Simulation summary

In the lab, IrNb3 (Pm-3n) shows a volume of 16.89 Å³/atom (diffraction).
Task: estimate the optB86b-vdW result for IrNb3 (Pm-3n, No. 223).
Answer: volume 16.9 Å³/atom